DFT results

We ran RPBE on hexagonal CoPd<sub>3</sub>Ge<sub>2</sub> (space group #189) (compare: mixture) and found that its V<sub>RPBE</sub> is 15.06 Å³/atom, its formation energy computed using the RPBE functional is -0.353 eV per atom and its maximum atomic moment m<sub>max</sub> at the RPBE level is 1.04 Bohr magnetons.
When tetragonal Sc<sub>2</sub>Rh<sub>5</sub>AlB<sub>2</sub> (space group #127) (compare: elements) is calculated with RPBE, the V<sub>RPBE</sub> is 13.57 Å³/atom and the formation energy computed using the RPBE functional is -0.929 eV per atom.
We ran RPBE on rock-salt HfC (space group #225) (compare: elements) and found that its V<sub>RPBE</sub> is 12.80 Å³/atom and its formation energy computed using the RPBE functional is -0.874 eV per atom. Measurements on it find a formation enthalpy of -230.1 kJ/mol (298 K).
When MgTe (space group Pm-3n) (compare: structure) is calculated with RPBE, the V<sub>RPBE</sub> is 44.01 Å³/atom and the formation energy computed using the RPBE functional is -0.839 eV per atom. Experiment gives MgTe (P63mc) a volume of 32.42 Å³/atom (diffraction). Experiment gives MgTe (wurtzite, P63mc) a formation enthalpy of -209.2 kJ/mol (298 K).
When monoclinic Ag<sub>3</sub>GaI<sub>4</sub> (space group #8) (compare: mixture) is calculated with RPBE, the V<sub>RPBE</sub> is 48.50 Å³/atom and the formation energy computed using the RPBE functional is -0.311 eV per atom.
When cubic NiZn<sub>3</sub> (space group #221) (compare: mixture) is calculated with RPBE, the V<sub>RPBE</sub> is 13.63 Å³/atom and the formation energy computed using the RPBE functional is -0.140 eV per atom.
We ran RPBE on tetragonal SiO<sub>2</sub> (space group #122) (compare: structure) and found that its V<sub>RPBE</sub> is 19.71 Å³/atom and its formation energy computed using the RPBE functional is -2.369 eV per atom. Experiment gives SiO2 (P3221) a volume of 12.54 Å³/atom (diffraction). Experiment gives SiO2 (phase not stated) a formation enthalpy of -910.7 kJ/mol (298 K).
When tetragonal NaCdAs (space group #129) (compare: structure) is calculated with RPBE, the V<sub>RPBE</sub> is 25.40 Å³/atom and the formation energy computed using the RPBE functional is -0.348 eV per atom. In experiments on NaCdAs (Pnma), the volume is 22.71 Å³/atom (diffraction).
We ran RPBE on hexagonal Y<sub>2</sub>PtAs<sub>2</sub> (space group #186) (compare: mixture) and found that its V<sub>RPBE</sub> is 22.92 Å³/atom and its formation energy computed using the RPBE functional is -1.287 eV per atom.
When ThNi2 (space group P6/mmm) (compare: structure) is calculated with RPBE, the V<sub>RPBE</sub> is 18.89 Å³/atom and the formation energy computed using the RPBE functional is -0.436 eV per atom. Experiment gives ThNi2 (P6/mmm) a volume of 17.34 Å³/atom (diffraction).
We ran RPBE on Th2TeS (space group P63/mmc) (compare: mixture) and found that its V<sub>RPBE</sub> is 28.04 Å³/atom and its formation energy computed using the RPBE functional is -1.375 eV per atom.